TaSi [No. 62] was studied in r2SCAN, where its volume equals 15.2 Å³/atom. DyAgIn2 [I4/mmm, #139] was studied in r²SCAN with the coupling to phonons, where its Sommerfeld coefficient γ in r2SCAN equals 3.58 mJ/(mol K²). Within Boltzmann equation in r²SCAN+rVV10, with Bi's mass set to 74.9, Al2BiAs [I-42d, #122] (temperature: 300, mass of: Bi, mass: 74.9) is found to have a share of the lattice thermal conductivity that is tunnelling between modes at 300 K by the Boltzmann equation in r2SCAN, with one element's mass changed of 0.51 %, a share of the heat-carrying phonons' scattering that is by four-phonon collisions at 300 K by the Boltzmann equation in r2SCAN, with one element's mass changed of 19.1 %, a free path beyond which half of the heat is carried at 300 K by the Boltzmann equation in r2SCAN, with one element's mass changed of 447.7 nm, a lattice thermal conductivity along a at 300 K by the Boltzmann equation in r2SCAN, with one element's mass changed of 44.99 W/(m K), a lattice thermal conductivity along b at 300 K by the Boltzmann equation in r2SCAN, with one element's mass changed of 44.99 W/(m K) and a lattice thermal conductivity along c at 300 K by the Boltzmann equation in r2SCAN, with one element's mass changed of 40.52 W/(m K). Ti$_{7}$Fe$_{9}$O$_{24}$ [No. 1] was studied in r²SCAN+U (remark: without LO-TO splitting), where its top optical phonon equals 719 cm-1. Within r²SCAN+U, V$_{6}$Zn$_{6}$Cu$_{5}$O$_{26}$ [No. 2] is found to have a calculated band gap of 1.65 eV. Within r²SCAN, on the structure from r²SCANh, spinel Rh$_{2}$CdO$_{4}$ is found to have an electronic permittivity in r2SCAN of 7.44. A (20-1)-oriented surface of Al$_{2}$Cu$_{2}$TeSe$_{3}$ [No. 5] was studied in r²SCAN+rVV10, where its surface energy equals 0.58 J/m2. As$_{4}$Se$_{3}$S$_{3}$ [No. 11] was studied in r²SCAN+rVV10, where its volume equals 23.6 Å³/atom. NaCaMnO4 [Pnma] was studied in r²SCAN+U, where its shear modulus equals 33 GPa and its Young's modulus equals 86 GPa. TiMnCa$_{2}$O$_{6}$ [No. 14] (temperature: 300) was studied in Boltzmann equation in the hybrid HSE06 (remark: without scattering by spins), where its mean lattice thermal conductivity in HSE06 at 300 K equals 5.78 W/(m K), its lattice thermal conductivity in its worst direction at 300 K by the Boltzmann equation in HSE06 equals 5.29 W/(m K) and its ratio of the best direction's lattice thermal conductivity to the worst's at 300 K by the Boltzmann equation in HSE06 equals 1.16. Ba$_{2}$GeSe [No. 63] was studied in r2SCAN, where its shear modulus equals 19 GPa and its Young's modulus equals 48 GPa. Within r²SCAN+rVV10, AgHg2GaS4 [I-42m] is found to have a bulk modulus of 66 GPa. Within r2SCAN, WV [No. 221] is found to have a density of 13.53 g/cm³, an energy above competing phases of 3 meV/atom, a cohesive energy of 6.40 eV/atom and a states at Fermi level of 0.86 per eV per atom. Co$_{4}$GdB$_{4}$ [No. 137] was studied in r2SCAN, where its net moment equals 1.07 μB/atom. Ga$_{2}$Sr$_{2}$S$_{5}$ [No. 61] was studied in r2SCAN, where its volume equals 23.6 Å³/atom. When it is measured, the volume is 23.40 Å³/atom (diffraction). perovskite BiSrO$_{3}$ was studied in HSE06, where its energy of formation equals -1.79 eV/atom.